SrIF [Pnma] | HSEsol | calculated direct band gap: 5.16 eV | calculated band gap including spin-orbit coupling: 5.03 eV | volumetric mass density: 4.74 g cm⁻³ | E$_{hull}$ (compound itself excluded from the hull): 44 meV/atom
hexagonal Mn$_5$Ge$_3$ [#193] | DFT-r2SCAN | max. atomic moment: 3.45 Bohr magnetons | magnetic polarization J: 1.60 T | absolute value of the spin polarization at E$_F$: 8 % | energy of the lowest non-ferromagnetic order relative to the ferromagnetic state: 13.9 meV per magnetic atom [experiment: ordered moment = 2.82 μB (hexagonal D8_8 (Mn5Si3 type), single crystal, for Mn, 2 K, isothermal dc magnetization), saturation magnetisation = 1.343 T (bulk material)]
tetragonal Ba$_2$BiTaO$_6$ [#87] | DFT-r2SCAN | volume per atom: 16 Å³/atom
trigonal Mn$_2$TcF$_6$ [#162] | r2SCAN+U | ΔE$_f$: -2.5 eV per atom
SrSbF5 [Pbcm] | DFT-r2SCAN | calculated E$_g$: 5.3 eV
tetragonal LiBePS$_4$ [#82] | r2SCAN+rVV10 | ΔE$_f$: -0.8 eV per atom
rhombohedral LiLa$_2$NiO$_6$ [#148] | DFT-r2SCAN | ΔE$_f$: -2.5 eV per atom
tetragonal RbNaO [#129] | DFT-HSE06 | calculated E$_g$: 3.8 eV
γ′-GaSe [R-3m] | HSE06+D3 | volume per atom: 24 Å³/atom [experiment: GaSe (P63/mmc): volume = 24.24 Å³/atom (diffraction)]
cubic Nd$_4$As$_3$H$_3$ [#220] | r2SCAN+rVV10 | ΔE$_f$: -1.1 eV per atom
tetragonal Li$_3$VS$_4$ [#121] | DFT-PBE | volume per atom: 21 Å³/atom
Li2MnS2 [Fdd2] | DFT-r2SCAN | volume per atom: 18 Å³/atom
hexagonal HfW$_4$C$_5$ [#194] | DFT-r2SCAN | ΔE$_f$: -0.2 eV per atom
defect chalcopyrite HgGa$_2$Se$_4$ | DFT-HSE06 | calculated E$_g$: 1.9 eV [experiment: band gap = 1.95 eV (defect chalcopyrite, 298 K)]
Ba2Ag17 [R-3m] | r2SCAN+rVV10 | net spin moment: 0.0 μB/atom
tetragonal FeSbO$_4$ [#109], double counting: following, kelvin: 600 | PBEsol+DMFT at 600 K, paramagnetic | DMFT gap in the paramagnetic phase: 1.8 eV | DMFT long-time local moment along one axis in the paramagnetic state, maximum over sites: 4.7 Bohr magnetons | maximum instantaneous local moment along a single axis (DMFT): 4.74 Bohr magnetons
tetragonal Cs$_3$FeO$_5$ [#140] | r2SCAN+U (remark: the magnetic order is undecided) | net spin moment: 0.1 μB/atom
VO$_2$(B) [#12] | r2SCAN+U | max. atomic moment: 1.05 Bohr magnetons | magnetic polarization J: 0.34 T | absolute value of the spin polarization at E$_F$: 100 % | energy of the lowest non-ferromagnetic order relative to the ferromagnetic state: 6 meV per magnetic atom
rhombohedral Re$_3$SiAs$_6$ [#166] | r2SCAN+rVV10 | bulk modulus: 186 GPa
K3TaMn2P4 [Cm], element: Mn | r2SCAN+U+V (U and V by linear response) | highest r2SCAN+U+V on-site magnetic moment: 4.38 Bohr magnetons
delta′-NbN | the RPA on formation and cohesion (on PBEsol's orbitals) | ACFDT-RPA formation energy: -1.19 eV per atom [experiment: NbN (phase not stated): formation enthalpy = -237.42 kJ/mol (298 K)]
RbBiO2 [C2/c] | DFT-r2SCAN | ΔE$_f$: -1.5 eV per atom
cubic ZnIr$_2$S$_4$ [#227] | DFT-r2SCAN | volume per atom: 18 Å³/atom
tetragonal U$_2$MoO$_7$(PO$_4$) [#119] | DFT-r2SCAN (remark: the magnetic order is undecided) | max. atomic moment: 0.38 Bohr magnetons | magnetic polarization J: 0.04 T | absolute value of the spin polarization at E$_F$: 100 % | energy of the lowest non-ferromagnetic order relative to the ferromagnetic state: 0.0 meV per magnetic atom
monoclinic K$_2$CdAu$_2$(CN)$_6$ [#12] | DFT-r2SCAN | calculated E$_g$: 3.6 eV
rhombohedral TbMg$_9$ [#166], non-spin-polarized | DFT-PBE | ΔE$_f$: 0.0 eV per atom
trigonal Co$_5$Se$_4$I$_2$ [#164] | r2SCAN+rVV10 | ΔE$_f$: -0.2 eV per atom
hexagonal CsCuF$_4$ [#189] | DFT-HSE06 | ΔE$_f$: -2.0 eV per atom
trigonal TlAgP$_2$S$_6$ [#163] | r2SCAN+rVV10 | volume per atom: 22 Å³/atom
cubic K$_2$FeIO$_6$ [#225] | DFT-HSE06 | calculated direct band gap: 2.63 eV | volumetric mass density: 4.94 g cm⁻³
monoclinic BaCu$_2$S$_2$ [#12] | r2SCAN+rVV10 | volume per atom: 25 Å³/atom [experiment: BaCu2S2 (Pnma): volume = 19.67 Å³/atom (diffraction)]
orthorhombic Tl$_5$V$_2$Cl$_9$ [#22] | r2SCAN+rVV10 | volume per atom: 27 Å³/atom